First-principles data

When Ca4IrO6 (space group R-3c) is calculated with HSE, the theoretical maximum gap around the Fermi energy is 2.595 eV and the highest spin moment of any atom is 0.691 Bohr magnetons. When it is measured, the ordered moment is 0.42 μB (for Ir, taking the moments' arrangement from a calculation, at 4 K, by neutron diffraction, on a powder).